{"formula": "trisodium niobate", "sg": "I-43m, No. 217", "xc": "r2SCAN meta-GGA", "remark": "without LO-TO splitting", "ω_max(Γ) [cm-1]": 786}
{"formula": "bismuthyl iodate", "sg": "P21/c, No. 14", "xc": "r2SCAN+rVV10", "remark": "without LO-TO splitting", "ω_max(Γ) [cm-1]": 780}
{"formula": "BeGe2F6", "sg": "C2", "xc": "r2SCAN+rVV10", "remark": "without LO-TO splitting", "ω_max(Γ) [cm-1]": 808}
{"formula": "Li3MgZrN3", "sg": "R3m, No. 160", "xc": "r2SCAN meta-GGA", "remark": "without LO-TO splitting", "ω_max(Γ) [cm-1]": 659}
{"formula": "cubic sodium tetraselenoantimonate", "xc": "r2SCAN meta-GGA", "remark": "without LO-TO splitting", "ω_max(Γ) [cm-1]": 254}
{"formula": "NaAg2Cl3", "sg": "I4/mmm, No. 139", "xc": "r2SCAN meta-GGA", "remark": "without LO-TO splitting", "ω_max(Γ) [cm-1]": 189}
{"formula": "Li2ZnAl2O5", "sg": "P21, No. 4", "xc": "r2SCAN meta-GGA", "remark": "without LO-TO splitting", "ω_max(Γ) [cm-1]": 821}
{"formula": "LiTlBeCl6", "sg": "P1, No. 1", "xc": "r2SCAN+rVV10", "remark": "without LO-TO splitting", "ω_max(Γ) [cm-1]": 521}
{"formula": "trisodium orthoborate", "sg": "Cmc21, No. 36", "xc": "r2SCAN meta-GGA", "remark": "without LO-TO splitting", "ω_max(Γ) [cm-1]": 1265}
{"formula": "trisodium orthovanadate", "sg": "Pmn21, No. 31", "xc": "r2SCAN meta-GGA", "remark": "without LO-TO splitting", "ω_max(Γ) [cm-1]": 845}
{"formula": "cadmium dithiocyanate", "sg": "C2/m, No. 12", "xc": "r2SCAN+D4", "remark": "without LO-TO splitting", "ω_max(Γ) [cm-1]": 2185}
{"formula": "ferroelectric tin hexathiohypodiphosphate", "xc": "r2SCAN meta-GGA", "remark": "without LO-TO splitting", "ω_max(Γ) [cm-1]": 609}
{"formula": "tungsten tetrachloride oxide", "sg": "I4, No. 79", "xc": "r2SCAN+D4", "remark": "without LO-TO splitting", "ω_max(Γ) [cm-1]": 827}
{"formula": "LaTeCl", "sg": "Pnma, No. 62", "xc": "r2SCAN+rVV10", "remark": "without LO-TO splitting", "ω_max(Γ) [cm-1]": 204}
{"formula": "KNbB2O6", "sg": "Cc, No. 9", "xc": "r2SCAN meta-GGA", "remark": "without LO-TO splitting", "ω_max(Γ) [cm-1]": 1423}
{"formula": "KAgBr2", "sg": "P4/mmm, No. 123", "xc": "r2SCAN meta-GGA", "remark": "without LO-TO splitting", "ω_max(Γ) [cm-1]": 191}
{"formula": "KGe2SiP3", "sg": "Pmc21, No. 26", "xc": "r2SCAN+rVV10", "remark": "without LO-TO splitting", "ω_max(Γ) [cm-1]": 516}
{"formula": "CsRb2Au3As2", "sg": "R-3m, No. 166", "xc": "r2SCAN+rVV10", "remark": "without LO-TO splitting", "ω_max(Γ) [cm-1]": 222}
{"formula": "ordered Ga0.5Al0.5F3", "sg": "R-3, No. 148", "xc": "r2SCAN+rVV10", "remark": "without LO-TO splitting", "ω_max(Γ) [cm-1]": 678}
{"formula": "chalcopyrite zinc silicon diarsenide", "xc": "r2SCAN+rVV10", "remark": "without LO-TO splitting", "ω_max(Γ) [cm-1]": 400}
{"formula": "Sr2HgO2Cl2", "sg": "C2/m, No. 12", "xc": "r2SCAN meta-GGA", "remark": "without LO-TO splitting", "ω_max(Γ) [cm-1]": 597}
{"formula": "strontium diazide", "sg": "Fddd, No. 70", "xc": "r2SCAN meta-GGA", "remark": "without LO-TO splitting", "ω_max(Γ) [cm-1]": 2182}
{"formula": "Pr2ScRhO6", "sg": "P21/c, No. 14", "xc": "DFT (PBEsol)", "remark": "without LO-TO splitting", "ω_max(Γ) [cm-1]": 675}
{"formula": "La2Hf3O9", "sg": "Pmc21, No. 26", "xc": "r2SCAN meta-GGA", "remark": "without LO-TO splitting", "ω_max(Γ) [cm-1]": 828}
{"formula": "AgBSe2", "sg": "I-42d", "xc": "r2SCAN+rVV10", "remark": "without LO-TO splitting", "ω_max(Γ) [cm-1]": 587}
{"formula": "ScSeCl", "sg": "Pmmn, No. 59", "xc": "r2SCAN+D4", "remark": "without LO-TO splitting", "ω_max(Γ) [cm-1]": 323}
{"formula": "LiBr·H2O", "sg": "Pmma, No. 51", "xc": "r2SCAN+rVV10", "remark": "without LO-TO splitting", "ω_max(Γ) [cm-1]": 3511}
{"formula": "lithium hexafluorogermanate", "sg": "P42/mnm, No. 136", "xc": "r2SCAN meta-GGA", "remark": "without LO-TO splitting", "ω_max(Γ) [cm-1]": 670}
{"formula": "copper diphosphide", "sg": "P21/c, No. 14", "xc": "r2SCAN meta-GGA", "remark": "without LO-TO splitting", "ω_max(Γ) [cm-1]": 491, "experiment": "CuP2 (monoclinic, P21/c): highest zone-centre phonon 496 cm⁻¹ (film, 300 K, Raman)"}
{"formula": "lithium borofluoride", "sg": "Pmn21, No. 31", "xc": "r2SCAN meta-GGA", "remark": "without LO-TO splitting", "ω_max(Γ) [cm-1]": 1130}
{"formula": "NaMgBN2", "sg": "I-4m2, No. 119", "xc": "r2SCAN meta-GGA", "remark": "without LO-TO splitting", "ω_max(Γ) [cm-1]": 1782}
{"formula": "Hf3F11", "sg": "C2, No. 5", "xc": "r2SCAN meta-GGA", "remark": "without LO-TO splitting", "ω_max(Γ) [cm-1]": 680}